First-principles data

Measurements on unstrained AlN (P63mc) find a volume of 10.43 Å³/atom (diffraction). Calculations on AlN in F-43m, cubic (biaxially strained by +2% in the (001) plane) with TM yield a volume of 11 Å³ per atom.
Calculations on Li3SbSe2S2 in Fmm2 with DFT (r2SCAN) yield a volume of 23 Å³ per atom.
Calculations on MgCd2Zn2O5 in R3m (+2% biaxial strain in the (10-10) plane) with DFT (PBEsol) yield a volume of 14 Å³ per atom.
As measured, MoB (I41/amd) has a volume of 10.23 Å³/atom (diffraction). Calculations on tetragonal MoB with r2SCAN+SOC yield a volume of 10 Å³ per atom.
With rigid-ion Morse (force field), we obtain for ordered Sn0.5Si0.5O2 in Pnc2, orthorhombic a volume of 11 Å³ per atom.
In the lab, LuAu2In (Fm-3m) shows a volume of 19.84 Å³/atom (diffraction). Calculations on LuAu2In in Fm-3m, cubic with hybrid DFT (HSE06) yield a volume of 20 Å³ per atom.
Calculations on SrAs2O6 in P-31m, trigonal with DFT (r2SCAN) yield a volume of 12 Å³ per atom.
Calculations on Lu3GeSe2 in Immm with r2SCAN-L yield a volume of 23 Å³ per atom.